First-principles data

compound; space group; expt.; theory; calculated band gap [eV]
IrTe2; Pnnm; IrTe2 (C2/m): band gap = 0 eV (a metal, no gap); r2SCAN+rVV10; 0.00